DFT results

crystal & symmetry & measured & functional & result \\
\hline
CrB-type scandium monosilicide & Cmcm & - & DFT (r2SCAN) & α_V/3 at 1000 K 10.7 ppm/K; α_V/3 at 1300 K 10.9 ppm/K \\
SiO2 & C2221 & SiO2 (amorphous): linear thermal expansion coefficient 0.5 10⁻⁶/K (300 K) & DFT (r2SCAN) & α_V/3 at 200 K -3.6 ppm/K; α_V/3 at room temperature -1.5 ppm/K; α_V/3 at 400 K -0.3 ppm/K; α_V/3 at 500 K 0.5 ppm/K; α_V/3 at 700 K 1.3 ppm/K; α_V/3 at 1000 K 1.8 ppm/K \\
alpha-Al4SiC4 & - & linear thermal expansion coefficient 7.16 10⁻⁶/K (polycrystal, 295 to 1473 K) & DFT (r2SCAN) & α_V/3 at 200 K 3.1 ppm/K; α_V/3 at room temperature 4.7 ppm/K; α_V/3 at 400 K 5.8 ppm/K; α_V/3 at 500 K 6.4 ppm/K; α_V/3 at 700 K 7.0 ppm/K; α_V/3 at 1000 K 7.4 ppm/K \\
rock-salt barium monoxide & - & - & DFT (r2SCAN) & α_V/3 at 1000 K 15.9 ppm/K \\